First-principles data

## Heusler Ni2MnIn
PET-OMat-S (machine-learned potential) results
volume per atom: 13.8 Å3/atom
measured: volume = 14.01 Å³/atom (diffraction)